First-principles data

Ni8GaAs2 (space group Immm) | DFT-PBEsol | cell volume per atom: 12 A^3/atom
CuRbSe4 (space group P2_12_12_1) | DFT-r2SCAN | mass per unit volume: 4.61 g cm⁻³ | energy above the convex hull of competing phases: -12 meV per atom | atomization energy per atom: 2.95 eV/atom
GaMg2CuSe4 (space group I-42m), Vac_Ga^0 defect, under gallium-rich conditions | r2SCAN+rVV10 | energy of formation: 4.1 eV
L12 AuCu3 (space group Pm-3m) | DFT-r2SCAN | ΔHf: 0.0 eV/atom [measured: formation enthalpy -0.07372 eV/atom (quoted from Orr)]